Relaxed structures from a DFT study of W on B's site in BN (F-43m)

They can include metastable forms and reference structures, such as a clean host or a free molecule. Learned potentials proposed many of the starting structures, and made any amorphous part.

A periodic cell (B63N64W, charge +3), relaxed in r2SCAN with forces of up to 0.21 eV/Å left:
128
Lattice="-7.2194 0 7.2194 0 7.2194 7.2194 -7.2194 7.2194 0" pbc="T T T"
B -1.887 1.884 0.034
B -3.61 3.609 0.013
B -5.334 5.333 0.033
W -7.22 7.217 0.035
B -3.627 1.817 1.819
B -5.402 3.592 1.819
B -1.818 3.625 1.819
B -3.594 5.401 1.819
B -1.892 0.023 1.887
B -0.024 1.89 1.887
B -7.196 5.327 1.887
B -5.328 7.195 1.887
N -2.71 2.709 2.707
N -4.51 4.509 2.707
N -6.317 6.315 2.708
N -8.123 8.122 2.708
B -3.612 0.009 3.611
B -5.402 1.817 3.592
B -1.819 1.817 3.625
B -7.21 3.607 3.611
B -3.61 3.609 3.611
B -0.011 3.611 3.611
B -9.027 5.411 3.63
B -5.402 5.4 3.625
B -1.818 5.401 3.592
B -7.22 7.218 3.631
B -3.608 7.208 3.611
B -5.413 9.025 3.63
N -4.51 2.709 4.507
N -6.315 4.512 4.509
N -2.711 4.508 4.507
N -8.122 6.317 4.511
N -4.514 6.313 4.509
N -9.926 8.124 4.509
N -6.318 8.12 4.511
N -8.125 9.925 4.509
B -5.337 0.032 5.333
B -7.187 1.881 5.333
B -0.033 5.337 5.333
B -1.883 7.186 5.333
B -3.594 1.817 5.402
B -9.024 3.626 5.414
B -5.402 3.625 5.402
B -1.819 3.593 5.402
B -10.813 5.414 5.413
B -7.216 5.418 5.418
B -3.627 5.4 5.402
B -9.02 7.222 5.418
B -5.42 7.215 5.418
B -7.224 9.019 5.418
B -3.627 9.023 5.413
B -5.416 10.811 5.414
N -6.313 2.714 6.31
N -8.121 4.513 6.315
N -4.513 4.511 6.311
N -9.925 6.317 6.315
N -6.317 6.316 6.314
N -2.717 6.311 6.31
N -11.723 8.126 6.31
N -8.122 8.121 6.314
N -4.514 8.12 6.315
N -9.926 9.925 6.311
N -6.319 9.924 6.315
N -8.127 11.723 6.31
B -5.332 1.887 7.192
B -7.218 3.631 7.217
B -3.61 3.609 7.21
B -1.889 5.331 7.192
B -9.02 5.418 7.222
B -5.419 5.417 7.215
B -10.807 7.22 7.217
B -7.22 7.218 7.219
B -3.633 7.216 7.217
B -9.021 9.019 7.215
B -5.42 9.019 7.222
B -7.222 10.806 7.217
N -8.124 2.712 8.123
N -9.927 4.511 8.122
N -6.317 4.513 8.119
N -11.725 6.314 8.123
N -8.122 6.316 8.119
N -4.514 6.316 8.119
N -9.925 8.121 8.119
N -6.318 8.121 8.119
N -2.715 8.123 8.123
N -8.123 9.924 8.119
N -4.513 9.925 8.122
N -11.707 9.95 8.121
N -9.952 11.706 8.122
N -6.316 11.724 8.123
N -13.374 8.28 8.261
N -8.284 13.376 8.261
B -5.412 3.629 9.026
B -7.223 5.418 9.019
B -3.63 5.41 9.026
B -9.021 7.215 9.019
B -5.419 7.222 9.019
B -10.81 9.026 9.026
B -7.217 9.019 9.019
B -9.028 10.808 9.026
N -8.125 4.511 9.923
N -9.927 6.313 9.923
N -6.318 6.316 9.922
N -11.708 8.123 9.948
N -8.122 8.12 9.922
N -4.513 8.124 9.923
N -13.535 9.949 9.948
N -9.926 9.925 9.926
N -6.314 9.926 9.923
N -11.733 11.732 9.926
N -8.124 11.707 9.948
N -9.951 13.534 9.948
B -5.415 5.413 10.812
B -7.22 7.218 10.805
B -9.025 9.024 10.812
B -10.829 10.828 10.83
N -8.128 6.31 11.717
N -9.945 8.121 11.711
N -6.311 8.127 11.718
N -11.732 9.926 11.732
N -8.123 9.943 11.711
N -13.537 11.713 11.712
N -9.927 11.731 11.732
N -11.714 13.535 11.711
N -8.246 8.241 13.389
N -13.414 13.416 13.391
N -9.944 9.942 13.534
N -11.716 11.714 13.534

A periodic cell (B63N64W, charge +1, atomic moments summing to 1.9 μB), relaxed in r2SCAN with forces of up to 0.18 eV/Å left:
128
Lattice="-7.2194 0 7.2194 0 7.2194 7.2194 -7.2194 7.2194 0" pbc="T T T"
B -3.61 3.609 0.001
W -7.219 7.222 0.02
B -3.617 1.807 1.809
B -5.412 3.602 1.809
B -1.809 3.615 1.809
B -3.604 5.41 1.809
N -2.708 2.706 2.705
N -4.513 4.511 2.705
N -6.32 6.318 2.707
N -8.12 8.118 2.707
B -3.611 0.001 3.611
B -5.411 1.808 3.603
B -1.81 1.809 3.615
B -7.218 3.607 3.611
B -3.61 3.609 3.61
B -0.002 3.61 3.61
B -9.03 5.409 3.624
B -5.41 5.409 3.615
B -1.809 5.41 3.603
B -7.22 7.218 3.617
B -3.609 7.216 3.61
B -5.41 9.028 3.625
N -4.512 2.706 4.51
N -6.316 4.512 4.51
N -2.708 4.511 4.51
N -8.123 6.315 4.512
N -4.513 6.315 4.511
N -9.926 8.122 4.511
N -6.317 8.121 4.512
N -8.124 9.925 4.51
B -3.604 1.808 5.41
B -9.029 3.622 5.41
B -5.411 3.615 5.41
B -1.81 3.602 5.41
B -10.816 5.409 5.41
B -7.218 5.415 5.416
B -3.617 5.41 5.411
B -9.023 7.22 5.416
B -5.417 7.217 5.416
B -7.221 9.022 5.416
B -3.623 9.028 5.41
B -5.411 10.815 5.41
N -6.319 2.708 6.316
N -8.123 4.512 6.315
N -4.513 4.512 6.313
N -9.926 6.316 6.315
N -6.318 6.316 6.315
N -2.71 6.318 6.317
N -11.729 8.119 6.317
N -8.122 8.12 6.315
N -4.514 8.121 6.314
N -9.927 9.925 6.313
N -6.317 9.925 6.315
N -8.121 11.728 6.316
B -7.219 3.616 7.218
B -3.61 3.609 7.217
B -9.023 5.415 7.221
B -5.417 5.415 7.217
B -10.822 7.219 7.219
B -7.22 7.218 7.219
B -3.618 7.218 7.218
B -9.023 9.022 7.217
B -5.417 9.021 7.221
B -12.574 9.084 7.229
B -7.221 10.821 7.218
B -9.084 12.573 7.23
N -8.12 2.708 8.118
N -9.927 4.511 8.121
N -6.317 4.512 8.12
N -11.73 6.318 8.118
N -8.122 6.316 8.12
N -4.514 6.315 8.12
N -9.926 8.122 8.12
N -6.318 8.12 8.12
N -2.71 8.119 8.117
N -8.123 9.925 8.12
N -4.513 9.926 8.121
N -11.701 9.957 8.125
N -9.959 11.699 8.124
N -6.32 11.728 8.118
N -13.351 8.304 8.301
N -8.306 13.354 8.299
B -5.41 3.624 9.029
B -7.221 5.415 9.022
B -3.625 5.409 9.029
B -9.023 7.217 9.022
B -5.417 7.22 9.022
B -10.815 9.028 9.029
B -7.218 9.022 9.022
B -9.03 10.814 9.029
B -12.572 7.232 9.085
B -14.424 9.085 9.084
B -7.235 12.571 9.083
B -9.087 14.424 9.085
N -8.123 4.511 9.924
N -9.926 6.314 9.924
N -6.317 6.316 9.923
N -8.123 8.122 9.923
N -4.513 8.122 9.924
N -9.927 9.925 9.926
N -6.316 9.925 9.924
N -11.732 11.731 9.926
N -11.7 8.124 9.957
N -13.533 9.957 9.956
N -8.126 11.698 9.957
N -9.96 13.532 9.957
B -5.411 5.409 10.816
B -7.22 7.218 10.82
B -9.029 9.027 10.816
B -10.83 10.828 10.829
N -8.121 6.317 11.726
N -9.957 8.124 11.7
N -6.319 8.12 11.725
N -11.731 9.926 11.731
N -8.126 9.954 11.701
N -13.534 11.702 11.701
N -9.928 11.73 11.73
N -11.703 13.532 11.7
B -9.082 7.231 12.574
B -7.234 9.079 12.574
B -14.426 12.576 12.576
B -12.577 14.425 12.574
N -8.294 8.29 13.358
N -13.366 13.367 13.359
N -9.956 9.955 13.532
N -11.703 11.702 13.532
B -9.083 9.082 14.422
B -12.576 12.574 14.422

A periodic cell (B63N64W, charge -1), relaxed in r2SCAN with forces of up to 0.34 eV/Å left:
128
Lattice="-7.2194 0 7.2194 0 7.2194 7.2194 -7.2194 7.2194 0" pbc="T T T"
B -3.607 1.8 1.811
B -5.413 3.606 1.812
B -1.803 3.606 1.812
B -3.608 5.415 1.811
B -9.009 7.189 1.824
B -5.383 7.239 1.868
B -7.189 9.043 1.88
N -2.702 2.704 2.714
N -4.508 4.51 2.715
N -6.31 6.313 2.725
N -8.113 8.118 2.729
B -5.407 1.803 3.621
B -7.222 3.627 3.6
B -3.605 3.608 3.62
B -9.024 5.416 3.611
B -5.412 5.416 3.622
B -1.804 5.414 3.621
B -10.818 7.213 3.609
B -7.214 7.215 3.619
B -9.017 9.017 3.621
N -4.506 2.704 4.523
N -6.311 4.512 4.518
N -2.702 4.51 4.522
N -8.119 6.314 4.519
N -4.509 6.317 4.519
N -9.918 8.121 4.516
N -6.311 8.124 4.518
N -8.116 9.925 4.519
B -9.037 3.635 5.407
B -5.407 3.611 5.425
B -10.819 5.413 5.411
B -7.216 5.414 5.42
B -3.609 5.415 5.427
B -12.598 7.176 5.431
B -9.021 7.218 5.42
B -5.412 7.221 5.42
B -1.886 7.251 5.367
B -10.812 9.017 5.429
B -7.214 9.024 5.422
B -3.63 9.037 5.408
B -9.017 10.825 5.431
B -7.186 12.561 5.4
N -6.325 2.707 6.322
N -8.121 4.513 6.32
N -4.509 4.515 6.321
N -9.919 6.312 6.322
N -6.314 6.318 6.322
N -2.71 6.325 6.324
N -11.694 8.113 6.33
N -8.117 8.12 6.323
N -4.512 8.124 6.319
N -9.917 9.926 6.322
N -6.311 9.925 6.321
N -8.112 11.716 6.325
W -7.199 0.163 7.055
B -10.834 3.618 7.218
B -7.216 3.605 7.227
B -9.022 5.413 7.226
B -5.41 5.414 7.226
B -10.819 7.217 7.229
B -7.216 7.22 7.226
B -3.606 7.218 7.228
B -9.02 9.025 7.228
B -5.41 9.025 7.226
B -1.886 9.079 7.193
B -10.817 10.837 7.232
B -7.215 10.827 7.23
B -5.381 12.571 7.201
B -12.602 9.015 7.264
B -9.006 12.627 7.255
N -8.118 2.697 8.119
N -9.925 4.511 8.128
N -6.315 4.513 8.127
N -11.733 6.315 8.127
N -8.118 6.317 8.126
N -4.512 6.319 8.125
N -9.919 8.121 8.131
N -6.314 8.122 8.127
N -2.71 8.121 8.119
N -8.117 9.923 8.13
N -4.51 9.925 8.129
N -11.692 9.963 8.124
N -9.94 11.718 8.124
N -6.31 11.717 8.13
N -8.21 13.395 8.274
N -13.359 8.29 8.355
B -7.218 5.414 9.031
B -9.022 7.22 9.032
B -5.41 7.221 9.033
B -10.82 9.034 9.03
B -7.215 9.025 9.033
B -12.622 10.837 9.031
B -9.023 10.833 9.028
B -10.824 12.635 9.03
B -7.236 12.611 9.055
N -8.122 4.513 9.931
N -9.924 6.315 9.931
N -6.316 6.319 9.931
N -8.12 8.123 9.931
N -4.509 8.125 9.931
N -9.927 9.935 9.922
N -6.31 9.925 9.933
N -11.727 11.736 9.925
N -8.119 11.713 9.949
N -9.941 13.539 9.946
N -11.698 8.125 9.959
N -13.531 9.965 9.963
B -10.835 7.226 10.826
B -7.217 7.219 10.844
B -12.627 9.032 10.839
B -9.037 9.039 10.809
B -14.43 10.831 10.834
B -10.828 10.837 10.826
B -12.622 12.633 10.824
N -8.12 6.323 11.746
N -9.976 8.132 11.682
N -6.327 8.123 11.743
N -11.731 9.932 11.729
N -8.131 9.988 11.675
N -13.528 11.698 11.696
N -9.926 11.739 11.728
N -11.692 13.536 11.699
B -7.268 9.116 12.554
B -12.627 10.822 12.633
N -8.389 8.379 13.284
N -13.352 13.297 13.366
N -9.975 9.979 13.533
N -11.697 11.701 13.538

A periodic cell (B63N64W, charge -1, atomic moments summing to 1.6 μB), relaxed in r2SCAN with forces of up to 0.36 eV/Å left:
128
Lattice="-7.2194 0 7.2194 0 7.2194 7.2194 -7.2194 7.2194 0" pbc="T T T"
B -3.61 1.805 1.814
B -5.412 3.606 1.815
B -7.233 5.406 1.833
B -9.025 7.202 1.831
N -2.704 2.709 2.717
N -4.507 4.513 2.717
N -6.313 6.319 2.723
N -8.116 8.122 2.722
B -5.408 1.808 3.631
B -7.224 3.628 3.604
B -3.606 3.611 3.621
B -9.021 5.416 3.613
B -5.415 5.42 3.619
B -1.804 5.415 3.63
B -10.812 7.214 3.607
B -7.216 7.221 3.615
B -9.016 9.021 3.619
N -4.507 2.709 4.526
N -6.313 4.518 4.518
N -2.704 4.514 4.526
N -8.119 6.318 4.518
N -4.513 6.319 4.518
N -9.919 8.123 4.518
N -6.312 8.125 4.517
N -8.118 9.924 4.518
B -7.26 1.903 5.371
B -9.037 3.632 5.413
B -5.413 3.62 5.429
B -10.809 5.403 5.415
B -7.217 5.418 5.42
B -3.613 5.419 5.428
B -12.546 7.173 5.386
B -9.019 7.22 5.42
B -5.413 7.224 5.42
B -1.896 7.267 5.371
B -10.819 9.022 5.429
B -7.214 9.025 5.42
B -9.018 10.823 5.429
B -7.168 12.549 5.385
N -6.322 2.728 6.324
N -8.122 4.519 6.321
N -4.511 4.518 6.323
N -9.917 6.315 6.322
N -6.315 6.321 6.324
N -2.722 6.329 6.325
N -11.71 8.113 6.327
N -8.117 8.122 6.324
N -4.515 8.128 6.321
N -9.92 9.925 6.323
N -6.309 9.923 6.321
N -8.109 11.714 6.326
B -9.073 1.861 7.213
B -10.828 3.613 7.222
B -7.22 3.618 7.232
B -9.021 5.415 7.23
B -5.412 5.417 7.229
B -10.818 7.216 7.233
B -7.215 7.222 7.229
B -3.613 7.227 7.232
B -9.02 9.025 7.23
B -5.41 9.027 7.23
B -10.825 10.832 7.233
B -7.211 10.824 7.233
B -12.622 9.032 7.261
B -9.023 12.628 7.261
N -8.121 2.723 8.126
N -9.922 4.516 8.133
N -6.315 4.519 8.131
N -11.716 6.315 8.127
N -8.117 6.32 8.131
N -4.514 6.32 8.131
N -9.918 8.123 8.132
N -6.314 8.123 8.131
N -2.716 8.126 8.126
N -8.117 9.924 8.132
N -4.511 9.927 8.133
N -11.704 9.953 8.123
N -9.946 11.711 8.123
N -6.309 11.72 8.128
N -13.398 8.252 8.289
N -8.242 13.403 8.288
B -9.019 3.616 9.033
B -10.821 5.418 9.033
B -7.217 5.417 9.037
B -9.02 7.22 9.037
B -5.411 7.223 9.037
B -10.825 9.03 9.03
B -7.214 9.026 9.037
B -12.626 10.833 9.03
B -9.024 10.831 9.03
B -10.826 12.633 9.03
B -12.621 7.239 9.053
B -14.416 9.033 9.051
N -8.12 4.518 9.939
N -9.92 6.318 9.938
N -6.314 6.319 9.939
N -11.709 8.123 9.947
N -8.118 8.124 9.938
N -4.511 8.125 9.939
N -13.533 9.949 9.948
N -9.927 9.933 9.922
N -6.311 9.925 9.94
N -11.725 11.732 9.924
N -8.117 11.716 9.947
N -9.942 13.54 9.947
B -10.842 7.229 10.824
B -12.629 9.028 10.833
B -9.034 9.041 10.817
B -14.428 10.818 10.826
B -10.826 10.833 10.828
B -12.618 12.624 10.821
B -7.215 7.222 10.853
N -9.977 8.133 11.684
N -11.73 9.928 11.727
N -8.127 9.984 11.684
N -13.525 11.685 11.69
N -9.922 11.737 11.727
N -11.68 13.53 11.691
N -8.112 6.328 11.762
N -6.321 8.117 11.763
B -10.845 9.043 12.634
B -12.616 10.815 12.634
N -8.392 8.401 13.304
N -13.277 13.278 13.335
N -9.974 9.98 13.543
N -11.682 11.688 13.543
W -7.242 7.245 14.19
B -12.579 12.583 14.433

A periodic cell (B63N64W, charge -3), relaxed in r2SCAN with forces of up to 0.85 eV/Å left:
128
Lattice="-7.2194 0 7.2194 0 7.2194 7.2194 -7.2194 7.2194 0" pbc="T T T"
B -5.363 5.361 0.048
B -1.805 3.613 1.806
B -7.233 5.462 1.79
B -5.463 7.232 1.794
N -2.714 2.713 2.712
N -4.518 4.518 2.713
N -6.328 6.325 2.734
N -8.131 8.129 2.724
B -3.619 3.618 3.619
B -5.429 5.427 3.616
B -10.814 7.218 3.596
B -7.224 7.223 3.614
B -9.025 9.024 3.614
B -7.219 10.813 3.596
N -4.519 2.714 4.516
N -6.324 4.517 4.516
N -2.716 4.518 4.516
N -8.128 6.318 4.517
N -4.518 6.322 4.516
N -9.924 8.128 4.513
N -6.32 8.127 4.518
N -8.13 9.923 4.513
B -5.336 0.04 5.34
B -0.047 5.342 5.347
B -5.429 3.615 5.43
B -7.225 5.414 5.415
B -3.616 5.426 5.429
B -9.029 7.221 5.414
B -5.416 7.223 5.415
B -10.824 9.031 5.428
B -7.222 9.029 5.414
B -9.033 10.822 5.428
B -7.234 1.789 5.473
B -1.8 7.238 5.465
N -6.328 2.738 6.327
N -8.129 4.519 6.318
N -4.519 4.516 6.321
N -9.922 6.316 6.315
N -6.323 6.321 6.321
N -2.739 6.326 6.325
N -11.697 8.135 6.314
N -8.125 8.124 6.319
N -4.52 8.127 6.318
N -9.929 9.926 6.319
N -6.317 9.921 6.315
N -8.138 11.695 6.315
B -5.465 1.792 7.234
B -7.225 3.614 7.225
B -9.031 5.414 7.223
B -5.415 5.413 7.225
B -1.794 5.461 7.234
B -10.825 7.223 7.228
B -7.224 7.223 7.224
B -3.615 7.223 7.225
B -9.033 9.032 7.226
B -5.415 9.029 7.223
B -10.832 10.83 7.238
B -7.225 10.824 7.227
N -8.131 2.725 8.129
N -9.925 4.513 8.129
N -6.32 4.518 8.127
N -11.694 6.316 8.134
N -8.125 6.32 8.124
N -4.52 6.318 8.126
N -9.925 8.126 8.125
N -6.322 8.124 8.124
N -2.727 8.129 8.13
N -11.712 9.949 8.125
N -8.128 9.924 8.126
N -4.515 9.923 8.129
N -9.95 11.711 8.124
N -6.316 11.69 8.133
N -13.45 8.294 8.295
N -8.293 13.45 8.291
B -10.824 5.428 9.029
B -7.222 5.413 9.031
B -9.033 7.224 9.033
B -5.414 7.221 9.03
B -10.836 9.03 9.031
B -7.226 9.032 9.033
B -3.614 9.023 9.026
B -12.629 10.827 9.027
B -9.032 10.835 9.032
B -5.429 10.822 9.03
B -10.828 12.628 9.026
B -14.426 9.049 9.052
B -9.05 14.424 9.05
N -8.131 4.513 9.923
N -9.931 6.319 9.928
N -6.316 6.315 9.92
N -11.714 8.126 9.949
N -8.128 8.126 9.923
N -4.515 8.129 9.923
N -9.93 9.929 9.929
N -6.321 9.929 9.929
N -13.539 9.951 9.95
N -11.73 11.73 9.924
N -8.127 11.712 9.948
N -9.952 13.537 9.95
B -9.031 5.427 10.824
B -10.833 7.237 10.831
B -7.226 7.224 10.826
B -12.631 9.027 10.828
B -9.031 9.03 10.837
B -5.428 9.03 10.824
B -10.828 10.826 10.83
B -7.239 10.83 10.833
B -12.627 12.623 10.822
B -9.027 12.628 10.828
N -8.136 6.316 11.694
N -9.953 8.126 11.71
N -6.314 8.131 11.692
N -11.732 9.924 11.73
N -8.127 9.949 11.71
N -13.549 11.67 11.669
N -9.926 11.731 11.73
N -11.67 13.545 11.668
B -10.828 9.028 12.631
B -12.626 10.821 12.628
B -9.028 10.826 12.63
B -10.821 12.623 12.629
N -13.195 13.194 13.188
N -8.306 8.3 13.446
N -9.955 9.954 13.539
N -11.671 11.671 13.549
W -14.2 14.211 14.184
B -9.056 9.053 14.426
B -10.815 10.814 14.436

A periodic cell (B63N64W, charge -2, atomic moments summing to 0.8 μB), relaxed in r2SCAN with forces of up to 0.50 eV/Å left:
128
Lattice="-7.2194 0 7.2194 0 7.2194 7.2194 -7.2194 7.2194 0" pbc="T T T"
B -3.614 1.806 1.808
B -5.421 3.611 1.809
B -1.806 3.615 1.809
B -7.249 5.426 1.841
B -9.049 7.207 1.846
B -5.444 7.25 1.812
N -2.715 2.714 2.714
N -4.519 4.519 2.711
N -6.325 6.325 2.728
N -8.13 8.131 2.726
B -5.421 1.807 3.616
B -3.617 3.617 3.619
B -5.424 5.427 3.617
B -1.812 5.421 3.608
B -7.224 7.225 3.614
B -9.026 9.025 3.617
N -4.518 2.712 4.519
N -6.322 4.517 4.516
N -2.715 4.518 4.518
N -8.128 6.318 4.516
N -4.519 6.322 4.514
N -9.928 8.126 4.514
N -6.319 8.127 4.516
N -8.127 9.926 4.513
B -12.547 7.211 5.347
B -7.221 12.536 5.324
B -7.257 1.85 5.432
B -5.424 3.617 5.43
B -7.224 5.416 5.417
B -3.621 5.427 5.43
B -9.028 7.221 5.416
B -5.415 7.224 5.416
B -10.827 9.028 5.427
B -7.221 9.027 5.415
B -9.032 10.824 5.424
B -1.801 7.244 5.467
N -6.327 2.733 6.325
N -8.129 4.518 6.318
N -4.518 4.515 6.321
N -9.924 6.315 6.315
N -6.321 6.32 6.319
N -2.743 6.327 6.327
N -11.717 8.121 6.317
N -8.124 8.123 6.319
N -4.519 8.129 6.319
N -9.929 9.926 6.319
N -6.316 9.925 6.315
N -8.124 11.71 6.311
B -5.452 1.803 7.249
B -9.055 1.851 7.207
B -7.225 3.615 7.228
B -12.566 5.357 7.213
B -9.029 5.415 7.223
B -5.415 5.415 7.226
B -1.794 5.462 7.239
B -10.829 7.223 7.226
B -7.222 7.221 7.223
B -3.616 7.224 7.226
B -9.03 9.029 7.224
B -5.415 9.029 7.223
B -10.832 10.83 7.236
B -7.224 10.831 7.223
N -8.13 2.728 8.132
N -9.928 4.514 8.126
N -6.319 4.518 8.127
N -11.715 6.317 8.121
N -8.124 6.319 8.123
N -4.519 6.319 8.128
N -9.926 8.124 8.124
N -6.32 8.124 8.124
N -2.719 8.129 8.129
N -11.714 9.944 8.119
N -8.125 9.927 8.124
N -4.515 9.928 8.127
N -9.95 11.71 8.118
N -6.317 11.723 8.121
N -13.454 8.282 8.288
N -8.286 13.422 8.326
B -10.828 5.425 9.028
B -7.222 5.414 9.03
B -9.03 7.222 9.032
B -5.414 7.221 9.03
B -10.835 9.028 9.028
B -7.223 9.028 9.031
B -12.63 10.825 9.025
B -9.034 10.831 9.028
B -10.828 12.626 9.024
B -14.426 9.049 9.053
N -8.128 4.513 9.926
N -9.931 6.319 9.928
N -6.315 6.315 9.925
N -11.715 8.121 9.944
N -8.124 8.124 9.927
N -4.515 8.127 9.928
N -13.539 9.949 9.948
N -9.928 9.925 9.924
N -6.32 9.929 9.93
N -11.727 11.726 9.918
N -8.124 11.707 9.951
N -9.954 13.537 9.952
B -10.833 7.234 10.831
B -7.225 7.219 10.835
B -12.631 9.025 10.827
B -9.034 9.027 10.831
B -14.434 10.812 10.814
B -10.826 10.823 10.825
B -7.234 10.832 10.831
B -12.619 12.618 10.81
B -9.029 12.63 10.83
B -10.817 14.433 10.818
N -8.122 6.31 11.712
N -9.951 8.12 11.708
N -6.319 8.12 11.729
N -11.728 9.919 11.726
N -8.126 9.956 11.702
N -13.533 11.667 11.667
N -9.923 11.728 11.726
N -11.672 13.534 11.673
B -10.828 9.025 12.63
B -12.618 10.808 12.622
B -9.03 10.831 12.631
B -10.81 12.619 12.624
N -13.225 13.214 13.213
N -8.304 8.344 13.411
N -9.958 9.957 13.539
N -11.674 11.675 13.538
W -14.315 14.238 14.209
B -10.819 10.818 14.434

A periodic cell (B63N64W, charge -3, net moment 2 μB), relaxed in HSE06 with forces of up to 0.18 eV/Å left:
128
Lattice="-7.2194 0 7.2194 0 7.2194 7.2194 -7.2194 7.2194 0" pbc="T T T"
N -2.716 2.707 2.709
N -4.521 4.515 2.708
N -6.326 6.322 2.729
N -8.129 8.126 2.726
B -3.617 3.615 3.616
B -5.421 5.431 3.62
B -7.224 7.222 3.616
B -9.025 9.022 3.615
B -7.216 10.814 3.598
N -4.521 2.707 4.518
N -6.322 4.516 4.517
N -2.713 4.511 4.512
N -8.131 6.317 4.519
N -4.521 6.321 4.513
N -9.933 8.123 4.516
N -6.322 8.123 4.516
N -8.129 9.919 4.509
B -7.275 1.875 5.4
B -5.421 3.619 5.431
B -7.225 5.416 5.417
B -3.615 5.426 5.426
B -9.031 7.219 5.417
B -5.411 7.221 5.415
B -10.833 9.027 5.43
B -7.222 9.023 5.414
B -9.027 10.824 5.425
B -1.539 7.019 5.681
N -6.328 2.732 6.323
N -8.132 4.518 6.317
N -4.52 4.514 6.32
N -9.931 6.314 6.315
N -6.324 6.318 6.319
N -2.768 6.31 6.309
N -11.729 8.113 6.319
N -8.127 8.12 6.319
N -4.519 8.121 6.314
N -9.931 9.926 6.321
N -6.316 9.917 6.313
N -8.087 11.689 6.273
B -1.525 5.693 7.006
B -7.227 3.616 7.227
B -9.033 5.414 7.223
B -5.411 5.414 7.223
B -10.834 7.219 7.228
B -7.223 7.219 7.222
B -3.609 7.208 7.211
B -9.034 9.032 7.226
B -5.414 9.019 7.213
B -7.23 10.825 7.217
B -3.613 10.82 7.21
B -12.635 9.055 7.268
B -10.814 10.852 7.263
N -8.132 2.73 8.128
N -9.933 4.515 8.125
N -6.322 4.517 8.124
N -11.721 6.319 8.119
N -8.128 6.318 8.121
N -4.519 6.314 8.123
N -9.931 8.123 8.124
N -6.323 8.12 8.121
N -2.721 8.12 8.121
N -11.719 9.949 8.117
N -8.131 9.923 8.121
N -4.52 9.922 8.124
N -6.327 11.718 8.12
N -9.998 11.658 8.186
N -13.388 8.318 8.308
N -8.29 13.398 8.36
B -9.026 3.615 9.025
B -10.831 5.428 9.028
B -7.223 5.412 9.025
B -9.034 7.223 9.034
B -5.415 7.211 9.022
B -12.645 7.255 9.038
B -10.838 9.034 9.036
B -7.236 9.026 9.029
B -3.618 9.018 9.021
B -12.63 10.829 9.029
B -9.069 10.84 9.017
B -5.428 10.825 9.024
B -10.819 12.596 9.01
B -14.42 9.054 9.052
B -7.257 12.621 9.07
B -9.061 14.413 9.074
N -8.13 4.509 9.92
N -9.931 6.321 9.926
N -6.316 6.313 9.919
N -11.723 8.118 9.943
N -8.13 8.12 9.925
N -4.522 8.121 9.928
N -9.933 9.927 9.925
N -6.325 9.922 9.931
N -11.744 11.728 9.929
N -13.546 9.952 9.951
N -8.129 11.703 9.961
N -9.963 13.533 9.962
B -9.029 5.422 10.825
B -7.235 7.21 10.83
B -10.82 7.262 10.849
B -12.631 9.026 10.829
B -9.073 9.017 10.839
B -5.429 9.021 10.84
B -10.838 10.819 10.822
B -7.241 10.833 10.831
B -12.625 12.611 10.807
B -9.035 12.626 10.833
B -10.826 14.427 10.82
N -8.092 6.271 11.684
N -6.332 8.112 11.742
N -10.004 8.189 11.651
N -11.745 9.93 11.727
N -8.133 9.967 11.697
N -13.517 11.666 11.664
N -9.931 11.729 11.729
N -11.688 13.529 11.679
B -14.383 12.549 12.549
B -10.821 9.011 12.597
B -12.622 10.807 12.618
B -9.041 10.832 12.629
B -10.822 12.615 12.626
B -12.563 14.396 12.575
N -13.267 13.269 13.275
N -8.319 8.388 13.385
N -9.973 9.968 13.536
N -11.689 11.679 13.537
W -7.184 7.116 14.293
B -9.067 9.08 14.416
B -12.593 12.596 14.423
